Pb3CdS3Se (space group Pmmm) by PET-MAD-S 1.6 (machine-learned potential) (remark: without LO-TO splitting) → maximum zone-center phonon frequency (no LO-TO splitting) 224 cm⁻¹
Zn5Ru6P (space group Immm) by DFT-PBEsol (remark: without LO-TO splitting) → maximum zone-center phonon frequency (no LO-TO splitting) 354 cm⁻¹
rutile magnesium difluoride (space group P42/mnm), +2% equibiaxial strain in (110) by DFT-PBEsol (remark: without LO-TO splitting) → maximum zone-center phonon frequency (no LO-TO splitting) 485 cm⁻¹; vs measured: unstrained MgF2 (P42/mnm): highest zone-centre phonon 515 cm⁻¹ (polarized Raman scattering at room temperature)
C8H32N4O16P4 (space group I-4), at a pressure of 4 GPa by SevenNet-l3i5+D3(BJ) (machine-learned potential) (remark: without LO-TO splitting) → maximum zone-center phonon frequency (no LO-TO splitting) 3274 cm⁻¹